Relaxed structures from a DFT study of Rh on Mg's site in MgF2 (P42/mnm)

They can include metastable forms and reference structures, such as a clean host or a free molecule. Learned potentials proposed many of the starting structures, and made any amorphous part.

A periodic cell (F128Mg63Rh, charge -1, atomic moments summing to 2 μB), relaxed in r2SCAN:
192
Lattice="-9.2388 -9.2388 0 9.2388 -9.2388 0 0 -9.2388 12.1788" pbc="T T T"
F -1.418 -15.243 0
Mg 0.008 -13.878 -0.001
F -3.219 -12.456 0
F 1.4 -12.461 0
F 7.672 -10.784 0.001
F -5.992 -10.654 0
F -1.393 -10.638 0
F 3.213 -10.645 0
Mg 4.628 -9.251 0
Mg -4.628 -9.226 0
Mg 0 -9.239 0
F -3.214 -7.832 0
F 1.392 -7.839 0
F 5.991 -7.824 0
F -7.673 -7.694 -0.001
F -5.972 -5.973 0.001
F -1.401 -6.017 0
F 3.218 -6.022 0
Mg -4.62 -4.619 0
Mg -0.008 -4.599 0.001
Mg 4.619 -4.62 0
F -3.268 -3.266 -0.001
F 1.417 -3.235 0
Rh 0 0 0
Mg -2.338 -16.147 1.535
Mg 2.337 -16.146 1.547
F -3.725 -14.754 1.524
F 0.919 -14.745 1.544
F -5.516 -12.962 1.523
F -0.905 -12.939 1.514
F 3.705 -12.946 1.535
Mg -6.903 -11.568 1.535
Mg 2.307 -11.552 1.524
Mg 6.899 -11.571 1.547
Mg -2.308 -11.549 1.519
F 0.908 -10.15 1.519
F 5.493 -10.161 1.546
F -3.69 -10.14 1.515
F -5.496 -8.318 1.547
F -0.909 -8.329 1.519
F 3.689 -8.338 1.517
Mg -2.307 -6.925 1.524
Mg 2.306 -6.928 1.519
F -3.705 -5.532 1.535
F 0.904 -5.539 1.516
F -0.921 -3.733 1.545
F -1.023 -17.47 1.828
F -8.221 -10.248 1.829
Mg -0.008 -13.852 3.048
Mg 4.619 -13.86 3.048
F -3.218 -12.454 3.046
F 1.396 -12.453 3.05
F -1.398 -10.639 3.041
Mg -4.604 -9.245 3.049
Mg 0 -9.239 3.037
Mg 4.603 -9.233 3.05
F -3.207 -7.84 3.05
F 1.396 -7.84 3.04
F 3.216 -6.023 3.046
Mg 0.006 -4.625 3.049
Mg -0.003 -18.478 3.084
F 1.416 -17.058 3.077
F -3.311 -17.02 3.077
F -1.458 -15.176 3.077
F 3.233 -15.246 3.072
Mg -4.621 -13.857 3.058
F -7.782 -12.54 3.078
F 6.005 -12.473 3.072
F -5.931 -10.695 3.08
F 7.819 -10.659 3.078
F 3.206 -10.637 3.05
F -1.395 -6.026 3.05
F 0.915 -19.394 4.625
F -0.921 -17.562 4.625
F 3.716 -17.57 4.571
Mg -2.317 -16.165 4.564
Mg 2.308 -16.171 4.576
F -3.718 -14.759 4.586
F 0.907 -14.764 4.572
F 5.531 -14.77 4.568
F -5.523 -12.955 4.587
F 8.331 -12.952 4.573
F -0.9 -12.928 4.577
F 3.708 -12.948 4.567
Mg -6.926 -11.551 4.565
Mg 2.307 -11.551 4.571
Mg -2.308 -11.548 4.566
Mg 6.928 -11.547 4.577
F 0.909 -10.15 4.553
F -3.686 -10.137 4.579
F 5.522 -10.147 4.572
F -0.909 -8.328 4.553
F 3.685 -8.34 4.578
Mg -2.307 -6.928 4.57
Mg 2.307 -6.93 4.564
F 0.899 -5.549 4.577
F -1.402 -19.878 6.101
Mg -0.002 -18.478 6.11
F -3.229 -17.071 6.094
F 1.399 -17.078 6.101
F 6.012 -17.072 6.085
F -6.021 -15.258 6.087
F 3.219 -15.259 6.091
F -1.407 -15.249 6.092
F 7.833 -15.249 6.085
Mg -4.62 -13.857 6.098
Mg 0 -13.858 6.089
Mg 4.62 -13.859 6.081
F -7.834 -12.467 6.094
F -3.22 -12.458 6.087
F 1.406 -12.468 6.086
F 6.02 -12.459 6.092
F -6.012 -10.644 6.094
F -1.399 -10.639 6.078
F 3.228 -10.646 6.085
Mg -4.62 -9.239 6.089
Mg 0.001 -9.239 6.069
Mg 4.619 -9.239 6.089
F 1.401 -7.839 6.077
Mg 0 -4.619 6.089
F -0.9 -22.168 7.602
Mg -2.308 -20.787 7.614
Mg 2.306 -20.788 7.609
F -3.686 -19.376 7.601
F 0.908 -19.389 7.626
F -5.522 -17.57 7.607
F -0.91 -17.566 7.626
F 3.686 -17.579 7.6
Mg -6.929 -16.17 7.602
Mg -2.308 -16.166 7.608
Mg 2.307 -16.169 7.613
Mg 6.925 -16.166 7.614
F -8.332 -14.765 7.606
F -3.709 -14.769 7.611
F 0.899 -14.788 7.602
F 5.522 -14.761 7.591
F -0.908 -12.953 7.607
F 3.717 -12.957 7.592
F -5.532 -12.946 7.611
Mg 2.316 -11.552 7.615
Mg -2.309 -11.546 7.603
F 0.92 -10.154 7.553
F -3.717 -10.147 7.607
F -0.916 -8.323 7.553
Mg -0.007 -23.091 9.129
F -3.217 -21.694 9.133
F 1.395 -21.691 9.129
F -1.397 -19.877 9.139
F 3.206 -19.876 9.129
Mg -4.604 -18.484 9.129
Mg 0 -18.477 9.142
Mg 4.604 -18.472 9.129
F -7.82 -17.057 9.101
F -3.207 -17.079 9.129
F 1.397 -17.078 9.138
F 5.93 -17.021 9.099
F -1.396 -15.263 9.129
F 3.218 -15.263 9.133
F -6.006 -15.243 9.107
F 7.782 -15.176 9.101
Mg -4.62 -13.857 9.131
Mg 0.007 -13.865 9.13
Mg 4.621 -13.859 9.121
F -3.234 -12.471 9.107
F 1.457 -12.54 9.101
F -1.416 -10.659 9.101
F 3.311 -10.697 9.101
Mg 0.002 -9.239 9.094
F 8.22 -17.469 10.349
F 1.023 -10.246 10.351
F 0.92 -23.983 10.633
F 3.704 -22.185 10.644
F 5.495 -19.399 10.632
F -5.494 -17.556 10.633
Mg -6.9 -16.145 10.632
Mg 6.902 -16.148 10.644
F -3.705 -14.77 10.643
F -0.92 -12.972 10.635
Mg -2.337 -11.571 10.632
Mg 2.338 -11.569 10.644
F -0.904 -22.177 10.662
Mg -2.307 -20.788 10.66
Mg 2.306 -20.791 10.655
F -3.69 -19.379 10.662
F 0.908 -19.388 10.659
F -0.909 -17.566 10.66
F 3.689 -17.577 10.663
Mg -2.307 -16.164 10.655
Mg 2.307 -16.168 10.66
F 0.904 -14.778 10.664
F 5.515 -14.755 10.656
F 3.724 -12.963 10.655

A periodic cell (F128Mg63Rh, atomic moments summing to 1 μB), relaxed in r2SCAN with forces of up to 0.28 eV/Å left:
192
Lattice="-9.2388 -9.2388 0 9.2388 -9.2388 0 0 -9.2388 12.1788" pbc="T T T"
F -3.22 -12.46 0
F 1.404 -12.465 -0.001
F 7.8 -10.674 0.002
F -6.031 -10.633 0.009
F -1.399 -10.639 0
F 3.225 -10.643 0
Mg -4.623 -9.237 0.004
Mg 0 -9.239 0
F -7.8 -7.802 0.001
F -3.224 -7.834 0
F 1.399 -7.838 0
F -6.02 -6.02 0
F -1.404 -6.012 0.001
F 3.22 -6.017 0
Mg -4.619 -4.619 0
Mg -0.001 -4.613 0.004
Mg 4.62 -4.619 0
F -3.219 -3.218 0
F 1.395 -3.207 0.009
Mg -2.319 -16.158 1.518
F -3.709 -14.77 1.519
F 0.913 -14.772 1.522
F -5.515 -12.961 1.522
F -0.91 -12.955 1.518
F 3.711 -12.95 1.524
Mg -2.308 -11.551 1.52
Mg 2.311 -11.549 1.521
F 0.911 -10.151 1.516
F 5.531 -10.152 1.523
F -3.706 -10.149 1.519
F -5.53 -8.33 1.533
F -0.912 -8.327 1.516
F 3.715 -8.328 1.518
Mg -2.31 -6.927 1.522
Mg 2.312 -6.929 1.52
F -3.712 -5.527 1.524
F 0.909 -5.531 1.519
F -0.909 -3.707 1.534
F -0.919 -17.556 1.632
Mg 2.329 -16.154 1.553
Mg -6.899 -11.578 1.554
Mg 6.914 -11.566 1.553
F -8.249 -10.232 1.774
F -3.223 -17.074 3.045
F -1.404 -15.254 3.046
Mg 0 -13.859 3.045
F -3.215 -12.464 3.042
F 1.401 -12.461 3.041
F -1.397 -10.641 3.038
F 3.222 -10.64 3.042
Mg 0 -9.238 3.033
Mg 4.62 -9.238 3.045
F -3.222 -7.837 3.041
F 1.402 -7.841 3.038
F -1.401 -6.016 3.042
F 3.224 -6.023 3.042
Mg 0.017 -18.495 3.118
F 1.401 -17.066 3.064
F 3.226 -15.252 3.062
Mg -4.613 -13.865 3.052
Mg 4.619 -13.858 3.05
F -7.793 -12.521 3.079
F 6.013 -12.464 3.062
F -5.957 -10.682 3.079
F 7.825 -10.639 3.065
Mg -4.611 -9.246 3.052
Mg 0.007 -4.626 3.052
F 0.911 -10.15 4.549
F -0.912 -8.326 4.547
F 0.921 -19.4 4.628
F -0.908 -17.569 4.602
F 3.707 -17.57 4.568
Mg -2.307 -16.171 4.571
Mg 2.31 -16.168 4.583
F -3.703 -14.773 4.57
F 0.91 -14.767 4.569
F 5.527 -14.765 4.567
F -5.516 -12.96 4.577
F -0.907 -12.948 4.566
F 3.707 -12.945 4.566
F 8.333 -12.943 4.568
Mg -6.917 -11.561 4.581
Mg -2.308 -11.552 4.562
Mg 2.309 -11.548 4.564
Mg 6.928 -11.549 4.583
F -3.692 -10.142 4.574
F 5.528 -10.148 4.569
F 3.71 -8.33 4.565
Mg -2.312 -6.926 4.563
Mg 2.312 -6.93 4.561
F 0.903 -5.546 4.575
F -1.405 -19.872 6.102
Mg 0.001 -18.479 6.122
F -3.219 -17.078 6.093
F 1.395 -17.074 6.101
F 6.008 -17.07 6.079
F -6.014 -15.261 6.084
F -1.399 -15.258 6.093
F 3.216 -15.253 6.095
F 7.831 -15.246 6.078
Mg -4.614 -13.863 6.092
Mg 0 -13.858 6.09
Mg 4.614 -13.853 6.087
F -7.831 -12.47 6.101
F -3.216 -12.463 6.084
F 1.399 -12.458 6.086
F 6.015 -12.455 6.095
F -6.008 -10.646 6.1
F -1.395 -10.642 6.078
F 3.22 -10.638 6.086
Mg -4.619 -9.239 6.09
Mg -0.001 -9.237 6.058
Mg 4.62 -9.239 6.09
F 1.405 -7.844 6.078
Mg 0 -4.619 6.09
F -0.903 -22.17 7.604
Mg -2.312 -20.786 7.618
Mg 2.313 -20.79 7.616
F -3.71 -19.386 7.614
F 0.912 -19.39 7.632
F -5.527 -17.567 7.61
F -0.911 -17.566 7.63
F 3.693 -17.574 7.605
Mg -6.927 -16.167 7.596
Mg -2.309 -16.168 7.615
Mg 2.309 -16.164 7.618
Mg 6.917 -16.155 7.598
F -8.333 -14.773 7.612
F -3.706 -14.77 7.613
F 0.908 -14.768 7.614
F 5.517 -14.755 7.602
F -5.526 -12.951 7.612
F -0.91 -12.949 7.61
F 3.704 -12.942 7.609
Mg -2.31 -11.548 7.597
Mg 2.307 -11.545 7.609
F -3.707 -10.146 7.611
F 0.909 -10.147 7.577
F -0.92 -8.316 7.552
Mg -0.007 -23.09 9.127
F -3.224 -21.693 9.137
F 1.402 -21.701 9.138
F -1.401 -19.875 9.141
F 3.222 -19.879 9.138
Mg -4.62 -18.478 9.135
Mg 0.001 -18.478 9.146
Mg 4.612 -18.47 9.127
F -7.825 -17.077 9.114
F -3.222 -17.076 9.138
F 1.397 -17.075 9.141
F 5.957 -17.034 9.1
F -6.013 -15.251 9.117
F -1.4 -15.255 9.138
F 3.215 -15.252 9.138
F 7.794 -15.194 9.1
Mg -4.618 -13.858 9.129
Mg 0 -13.856 9.134
Mg 4.613 -13.851 9.127
F -3.225 -12.463 9.118
F 1.405 -12.463 9.133
F -1.401 -10.65 9.115
F 3.224 -10.643 9.134
Mg -0.016 -9.222 9.062
F 8.249 -17.483 10.405
F 0.921 -10.159 10.547
F 0.909 -24.009 10.646
F 5.53 -19.386 10.646
Mg -6.914 -16.151 10.626
Mg 6.899 -16.138 10.625
Mg -2.327 -11.56 10.628
F -0.909 -22.184 10.66
F 3.712 -22.189 10.655
Mg -2.311 -20.787 10.659
Mg 2.311 -20.789 10.657
F -3.714 -19.388 10.661
F 0.912 -19.389 10.662
F -5.53 -17.563 10.657
F -0.911 -17.565 10.662
F 3.706 -17.567 10.66
Mg -2.31 -16.166 10.658
Mg 2.308 -16.165 10.659
F -3.711 -14.766 10.655
F 0.91 -14.761 10.661
F 5.516 -14.754 10.657
F -0.913 -12.944 10.657
F 3.709 -12.945 10.661
Mg 2.319 -11.557 10.661
F -1.395 -24.51 12.171
Mg 0.001 -23.102 12.175
Mg 4.623 -18.478 12.175
F 6.032 -17.083 12.17
Rh -0.001 -9.244 12.171

A periodic cell (F128Mg63Rh, charge +2, atomic moments summing to 1 μB), relaxed in r2SCAN with forces of up to 0.20 eV/Å left:
192
Lattice="-9.2388 -9.2388 0 9.2388 -9.2388 0 0 -9.2388 12.1788" pbc="T T T"
F -1.371 -15.319 0.001
Mg 0.002 -13.852 0.002
F -3.226 -12.466 0.001
F 1.415 -12.484 0.001
F 3.242 -10.657 0.001
F -6.076 -10.612 0.001
F -1.404 -10.646 0.001
Mg -4.61 -9.238 0.001
Mg -0.001 -9.241 0.001
Mg 4.608 -9.243 0.001
F -7.895 -7.897 0.001
F 6.074 -7.869 0.001
F -3.244 -7.823 0.001
F 1.402 -7.835 0.002
F -6.053 -6.055 0.001
F -1.417 -5.997 0.002
F 3.223 -6.016 0.001
Mg -4.62 -4.621 0.001
Mg -0.004 -4.629 0.001
Mg 4.618 -4.621 0.001
F -3.188 -3.187 0.001
F 1.369 -3.162 0
F -1.346 -1.345 0.001
Rh -0.002 -0.005 0.001
F -0.883 -17.599 1.487
Mg -2.375 -16.106 1.529
F -3.724 -14.756 1.517
F 0.908 -14.816 1.509
F -5.517 -12.964 1.516
F -0.921 -12.982 1.52
F 3.72 -12.963 1.525
Mg -6.867 -11.613 1.529
Mg -2.311 -11.552 1.519
Mg 2.312 -11.554 1.521
F -3.74 -10.16 1.52
F 0.915 -10.157 1.509
F -8.359 -10.121 1.487
F 5.574 -10.147 1.508
F -5.575 -8.333 1.509
F -0.918 -8.325 1.509
F 3.739 -8.32 1.52
Mg -2.314 -6.927 1.521
Mg 2.309 -6.928 1.519
F -3.723 -5.518 1.525
F 0.919 -5.498 1.519
F -0.909 -3.664 1.508
Mg 2.378 -16.101 1.605
Mg 6.859 -11.618 1.605
F -3.17 -17.105 3.025
F 1.381 -17.098 3.022
F -1.373 -15.312 3.026
Mg 0 -13.865 3.05
F -3.226 -12.465 3.032
F 1.41 -12.483 3.031
F -7.867 -12.408 3.025
F 3.242 -10.652 3.031
F -6.07 -10.614 3.025
F -1.402 -10.643 3.029
F 7.856 -10.621 3.022
Mg -4.624 -9.24 3.05
Mg -0.001 -9.24 3.017
Mg 4.622 -9.241 3.049
F -3.243 -7.829 3.032
F 1.4 -7.837 3.029
F -1.412 -5.997 3.031
F 3.224 -6.016 3.032
Mg -0.002 -4.615 3.049
F 3.226 -15.253 3.106
Mg -4.62 -13.86 3.057
Mg 4.618 -13.86 3.076
F 6.011 -12.466 3.105
Mg 0 -18.48 3.195
Mg -2.312 -11.552 4.548
F 0.915 -10.156 4.529
F -0.917 -8.324 4.529
Mg 2.311 -6.928 4.548
F 0.913 -19.394 4.621
F -0.915 -17.566 4.62
F 3.686 -17.579 4.564
Mg -2.316 -16.165 4.592
Mg 2.304 -16.175 4.614
F -3.705 -14.775 4.553
F 0.9 -14.792 4.564
F 5.529 -14.769 4.582
F -0.918 -12.964 4.558
F 3.708 -12.95 4.583
F -5.535 -12.944 4.553
F 8.337 -12.927 4.564
Mg -6.925 -11.555 4.591
Mg 2.312 -11.554 4.556
Mg 6.932 -11.545 4.613
F -3.724 -10.157 4.559
F 5.55 -10.14 4.564
F 3.722 -8.323 4.559
Mg -2.314 -6.926 4.556
F 0.916 -5.516 4.558
Mg -0.001 -9.24 6.018
F 1.398 -21.701 6.102
F -1.396 -19.875 6.116
F 3.221 -19.879 6.102
F -3.223 -17.08 6.102
F 1.393 -17.085 6.115
F -6.02 -15.259 6.07
F -1.4 -15.258 6.102
F 3.218 -15.26 6.113
Mg -4.62 -13.86 6.08
Mg -0.001 -13.86 6.091
Mg 4.618 -13.86 6.102
F -3.22 -12.46 6.069
F 1.397 -12.462 6.08
F 6.017 -12.461 6.112
F -1.395 -10.635 6.067
F 3.221 -10.639 6.079
Mg -4.621 -9.24 6.091
Mg 4.618 -9.24 6.091
F -3.224 -7.841 6.08
F 1.394 -7.845 6.066
F -1.4 -6.018 6.08
Mg -0.001 -4.621 6.091
Mg -0.002 -18.48 6.163
F -0.918 -22.204 7.624
Mg -2.313 -20.792 7.634
Mg 2.312 -20.793 7.625
F -3.724 -19.396 7.623
F -5.552 -17.579 7.618
F 3.721 -17.564 7.623
Mg -6.934 -16.174 7.568
Mg -2.315 -16.166 7.625
Mg 2.31 -16.168 7.634
Mg 6.923 -16.165 7.59
F -8.339 -14.792 7.617
F -3.71 -14.77 7.599
F 0.915 -14.756 7.623
F 5.533 -14.775 7.629
F -5.531 -12.95 7.599
F -0.902 -12.928 7.617
F 3.703 -12.945 7.629
Mg 2.314 -11.555 7.589
Mg -2.306 -11.545 7.567
F 0.914 -10.153 7.561
F -3.688 -10.14 7.618
F -0.915 -8.326 7.561
F 0.915 -19.396 7.652
F -0.917 -17.564 7.652
Mg -0.001 -9.24 8.986
Mg 0 -23.105 9.132
F -3.226 -21.705 9.15
F 1.41 -21.723 9.15
F 3.241 -19.891 9.15
Mg -4.624 -18.479 9.132
Mg 4.622 -18.48 9.132
F -6.012 -15.253 9.076
F 3.224 -15.255 9.149
F -1.412 -15.236 9.15
Mg -4.62 -13.859 9.105
Mg -0.002 -13.855 9.131
Mg 4.618 -13.86 9.124
F -3.227 -12.466 9.076
F -1.403 -19.883 9.152
Mg -0.002 -18.48 9.164
F -7.857 -17.098 9.159
F -3.244 -17.068 9.15
F 1.4 -17.077 9.152
F 6.067 -17.105 9.156
F 7.864 -15.312 9.156
F 1.372 -12.409 9.155
F -1.382 -10.622 9.159
F 3.169 -10.615 9.156
Mg -6.861 -16.102 10.576
Mg -2.379 -11.618 10.577
F 0.907 -24.056 10.673
F -0.921 -22.222 10.662
F 3.721 -22.201 10.656
Mg -2.312 -20.792 10.662
Mg 2.312 -20.793 10.66
F -3.74 -19.4 10.661
F 0.916 -19.395 10.672
F 5.573 -19.387 10.672
F -5.576 -17.572 10.673
F -0.918 -17.564 10.672
F 3.738 -17.56 10.661
F 8.357 -17.597 10.693
Mg -2.314 -16.166 10.66
Mg 2.309 -16.169 10.662
Mg 6.864 -16.107 10.652
F -3.722 -14.757 10.656
F 5.515 -14.756 10.664
F 0.919 -14.738 10.661
F 3.722 -12.964 10.665
F -0.91 -12.904 10.672
Mg 2.373 -11.614 10.652
F 0.882 -10.12 10.693

A periodic cell (F52Mg25Rh, charge +2, net moment 1 μB), relaxed in HSE06 with forces of up to 0.34 eV/Å left:
78
Lattice="9.2388 0 -3.0447 0 4.6194 -9.1341 4.6194 9.2388 0" pbc="T T T"
F 8.36 5.495 -10.721
Mg 6.841 7.011 -10.656
F 10.182 8.289 -10.669
F 10.162 12.94 -10.667
F 8.379 10.095 -10.636
Mg 11.473 11.483 -10.575
F 6.046 6.011 -9.16
F 10.63 6.003 -9.172
F 7.862 7.783 -9.16
F 12.46 12.475 -9.159
Mg 4.644 4.617 -9.138
F 1.335 5.946 -9.137
F 3.192 7.816 -9.144
Mg 9.273 9.164 -9.116
Mg 4.6 9.259 -9.143
F 10.632 10.606 -9.078
F 6.012 10.675 -9.142
F 7.829 12.464 -9.146
Mg 9.239 4.616 -9.009
F 0.884 3.74 -7.679
F 5.527 3.707 -7.607
F 3.693 5.536 -7.645
F 8.309 5.509 -7.574
Mg 6.924 6.933 -7.603
F 5.522 8.34 -7.649
F 10.166 8.294 -7.589
F 8.364 10.093 -7.616
F 3.697 10.176 -7.634
F 12.966 10.18 -7.644
Mg 7.03 11.47 -7.629
Mg 11.543 11.554 -7.585
Mg 2.398 6.988 -7.548
F 3.19 3.243 -6.129
Mg 4.604 4.644 -6.105
Mg 9.219 4.595 -6.051
F 6.009 6.031 -6.093
F 10.625 5.987 -6.124
F 7.854 7.827 -6.086
F 3.239 7.871 -6.052
Mg 9.258 9.213 -6.073
Mg 4.645 9.262 -6.127
F 6.017 10.678 -6.135
F 7.846 3.18 -6.043
F 10.672 10.615 -6.049
Mg 2.32 2.303 -4.593
F 5.498 3.766 -4.562
F 3.697 5.564 -4.589
Mg 2.312 6.929 -4.566
Mg 6.939 6.925 -4.575
Mg 11.467 6.872 -4.628
F 5.555 8.348 -4.604
F 8.336 10.15 -4.571
Mg 6.831 2.389 -4.549
F 0.898 3.677 -4.534
F 10.166 3.681 -4.544
F 8.341 5.517 -4.529
F 10.169 8.322 -4.534
F 12.977 10.12 -4.502
Mg 4.625 9.241 -3.169
F 3.231 3.252 -3.1
Mg 4.59 4.694 -3.062
F 1.403 1.382 -3.019
F 6.034 1.394 -3.033
F 7.851 3.182 -3.037
Mg 9.264 4.598 -3.036
F 10.671 6.041 -3.034
F 6.002 6.074 -3.019
F 7.818 7.847 -3.018
F 3.233 7.855 -3.006
F 12.527 7.91 -3.038
Mg 9.22 9.24 -3.04
Mg 2.391 2.375 -1.604
F 3.7 0.918 -1.51
F 5.485 3.761 -1.542
F 3.681 5.568 -1.509
Mg 7.023 6.845 -1.523
F 5.505 8.36 -1.458
Rh 4.617 9.235 -0.003

A periodic cell (F52Mg25Rh, charge +1), relaxed in HSE06 with forces of up to 0.19 eV/Å left:
78
Lattice="9.2388 0 -3.0447 0 4.6194 -9.1341 4.6194 9.2388 0" pbc="T T T"
F 8.341 5.515 -10.67
Mg 6.885 6.971 -10.657
F 10.167 8.313 -10.66
F 10.152 12.943 -10.659
F 8.352 10.122 -10.646
Mg 11.513 11.516 -10.618
F 10.635 6.011 -9.151
Rh 0.002 4.624 -9.132
Mg 4.631 4.62 -9.135
Mg 9.24 4.617 -9.063
F 1.397 6.009 -9.138
F 6.036 6.015 -9.147
F 3.211 7.829 -9.139
F 7.852 7.811 -9.147
Mg 4.61 9.249 -9.139
Mg 9.258 9.203 -9.125
F 10.636 10.625 -9.109
F 6.015 10.659 -9.138
F 7.831 12.463 -9.139
F 12.46 12.466 -9.144
F 0.901 3.718 -7.626
F 5.528 3.708 -7.609
F 3.706 5.534 -7.626
F 8.321 5.519 -7.592
Mg 6.927 6.931 -7.607
Mg 2.353 6.957 -7.582
F 5.529 8.336 -7.632
F 10.159 8.313 -7.601
F 8.348 10.122 -7.615
F 3.704 10.159 -7.621
F 12.957 10.162 -7.63
Mg 6.981 11.507 -7.62
Mg 11.545 11.552 -7.6
F 3.206 3.23 -6.108
F 7.844 3.199 -6.068
Mg 4.613 4.632 -6.096
Mg 9.231 4.609 -6.067
F 6.017 6.024 -6.09
F 10.633 6.006 -6.105
F 7.846 7.833 -6.088
F 3.23 7.851 -6.073
Mg 4.632 9.248 -6.111
Mg 9.25 9.225 -6.082
F 10.657 10.627 -6.069
F 6.019 10.657 -6.11
Mg 2.318 2.305 -4.578
Mg 6.881 2.351 -4.558
F 5.515 3.735 -4.564
F 10.16 3.699 -4.557
F 3.704 5.545 -4.577
Mg 2.312 6.929 -4.567
Mg 6.936 6.926 -4.571
Mg 11.51 6.901 -4.597
F 5.542 8.338 -4.587
F 10.157 8.324 -4.553
F 8.335 10.149 -4.569
F 12.961 10.138 -4.554
F 0.906 3.695 -4.548
F 8.334 5.521 -4.547
F 3.226 3.232 -3.069
Mg 4.605 4.655 -3.053
Mg 4.624 9.24 -3.116
F 1.403 1.391 -3.034
F 6.031 1.395 -3.04
F 7.847 3.199 -3.041
Mg 9.253 4.608 -3.039
F 6.011 6.047 -3.032
F 10.653 6.029 -3.039
F 3.228 7.846 -3.027
F 7.827 7.843 -3.031
F 12.468 7.848 -3.041
Mg 9.232 9.238 -3.043
Mg 2.35 2.341 -1.56
F 3.711 0.914 -1.519
F 5.511 3.736 -1.532
F 3.696 5.545 -1.518
Mg 6.978 6.886 -1.521
F 5.521 8.341 -1.506

A periodic cell (F52Mg25Rh, net moment 1 μB), relaxed in HSE06 with forces of up to 0.27 eV/Å left:
78
Lattice="9.2388 0 -3.0447 0 4.6194 -9.1341 4.6194 9.2388 0" pbc="T T T"
Mg 6.92 6.944 -10.66
F 10.162 8.325 -10.657
F 8.342 10.138 -10.651
F 10.151 12.945 -10.654
F 8.331 5.542 -10.574
Mg 11.538 11.534 -10.631
Mg 4.621 4.627 -9.135
Mg 9.261 4.605 -9.077
F 6.019 6.03 -9.137
F 10.647 6.035 -9.126
F 1.443 6.05 -9.134
F 3.226 7.846 -9.136
F 7.84 7.839 -9.138
Mg 9.251 9.22 -9.131
Mg 4.628 9.25 -9.137
F 10.634 10.631 -9.128
F 6.024 10.653 -9.132
F 7.836 12.466 -9.131
F 12.442 12.47 -9.128
F 12.955 10.167 -7.659
F 5.525 3.723 -7.626
F 3.714 5.535 -7.607
F 8.344 5.544 -7.597
Mg 2.338 6.946 -7.589
Mg 6.936 6.931 -7.612
F 5.534 8.328 -7.625
F 10.159 8.327 -7.604
F 8.338 10.123 -7.625
F 3.72 10.156 -7.614
Mg 6.971 11.522 -7.591
Mg 11.543 11.557 -7.611
F 0.999 3.625 -7.372
F 3.286 3.182 -6.065
F 7.794 3.282 -6.11
Mg 4.631 4.621 -6.091
Mg 9.233 4.621 -6.074
F 6.029 6.023 -6.09
F 10.641 6.013 -6.094
F 7.845 7.84 -6.087
F 3.233 7.851 -6.083
Mg 4.641 9.242 -6.104
Mg 9.243 9.242 -6.086
F 6.08 10.581 -6.067
F 10.588 10.681 -6.113
F 12.875 10.239 -4.806
Mg 2.331 2.306 -4.566
Mg 6.903 2.341 -4.587
F 5.536 3.74 -4.552
F 10.154 3.707 -4.563
F 3.715 5.536 -4.573
F 8.341 5.535 -4.552
Mg 2.318 6.932 -4.566
Mg 6.938 6.932 -4.565
Mg 11.537 6.918 -4.587
F 5.53 8.319 -4.58
F 10.159 8.328 -4.57
F 8.349 10.141 -4.551
F 0.92 3.697 -4.519
F 3.227 7.828 -3.052
Mg 4.614 9.258 -3.1
F 1.432 1.393 -3.049
F 6.039 1.397 -3.046
F 3.24 3.232 -3.049
F 7.85 3.209 -3.046
Mg 4.623 4.643 -3.046
Mg 9.246 4.613 -3.041
F 6.034 6.024 -3.039
F 10.648 6.017 -3.042
F 7.856 7.833 -3.041
F 12.43 7.814 -3.041
Mg 9.253 9.237 -3.043
F 5.544 8.322 -1.604
F 3.723 0.918 -1.523
Mg 2.335 2.329 -1.546
F 5.532 3.725 -1.526
F 3.712 5.538 -1.521
Mg 6.953 6.92 -1.517
Rh 4.627 9.234 -0.007

A periodic cell (F52Mg25Rh, charge -1, net moment 2 μB), relaxed in HSE06:
78
Lattice="9.2388 0 -3.0447 0 4.6194 -9.1341 4.6194 9.2388 0" pbc="T T T"
F 8.334 10.122 -10.65
Mg 6.895 6.945 -10.64
F 10.148 8.327 -10.632
Mg 11.512 11.517 -10.635
F 10.128 12.941 -10.626
F 8.219 5.625 -10.37
Rh 0.003 4.619 -9.134
Mg 4.591 4.64 -9.132
Mg 9.234 4.621 -9.107
F 10.657 6.042 -9.112
F 5.935 6.078 -9.103
F 1.574 6.167 -9.138
F 3.276 7.904 -9.135
F 7.783 7.901 -9.105
Mg 9.231 9.22 -9.127
Mg 4.636 9.286 -9.133
F 6.042 10.649 -9.135
F 10.619 10.62 -9.117
F 12.435 12.44 -9.114
F 7.85 12.453 -9.132
F 5.523 3.725 -7.631
F 3.718 5.533 -7.579
F 8.327 5.547 -7.577
Mg 6.92 6.932 -7.612
Mg 2.344 6.96 -7.596
F 5.534 8.348 -7.607
F 10.142 8.326 -7.604
F 3.714 10.149 -7.592
F 8.331 10.137 -7.617
F 12.952 10.153 -7.649
Mg 6.959 11.539 -7.598
Mg 11.542 11.548 -7.609
F 1.017 3.618 -7.321
F 3.302 3.169 -6.058
F 7.777 3.283 -6.113
Mg 4.635 4.612 -6.09
Mg 9.225 4.611 -6.085
F 6.024 6.019 -6.087
F 10.631 6.003 -6.102
F 7.839 7.838 -6.091
F 3.232 7.855 -6.076
Mg 4.638 9.247 -6.093
Mg 9.228 9.245 -6.088
F 6.086 10.575 -6.065
F 10.561 10.689 -6.12
F 12.847 10.24 -4.857
Mg 2.321 2.309 -4.569
Mg 6.904 2.319 -4.58
F 5.532 3.721 -4.561
F 10.149 3.709 -4.586
F 3.721 5.532 -4.574
F 8.329 5.51 -4.571
Mg 2.312 6.929 -4.567
Mg 6.943 6.926 -4.566
Mg 11.519 6.897 -4.583
F 5.536 8.311 -4.601
F 10.145 8.325 -4.599
F 0.911 3.704 -4.529
F 8.339 10.132 -4.547
F 1.428 1.417 -3.065
F 3.244 3.238 -3.062
Mg 4.632 4.637 -3.051
F 6.08 5.957 -3.073
F 3.206 7.815 -3.066
F 7.928 7.779 -3.075
Mg 4.629 9.237 -3.071
F 6.013 1.405 -3.046
F 7.821 3.209 -3.043
Mg 9.226 4.572 -3.046
F 10.587 5.954 -3.043
F 12.289 7.691 -3.04
Mg 9.272 9.217 -3.046
F 5.644 8.233 -1.808
F 3.735 0.917 -1.552
Mg 2.351 2.34 -1.544
F 5.529 3.736 -1.528
F 3.715 5.531 -1.546
Mg 6.968 6.913 -1.538
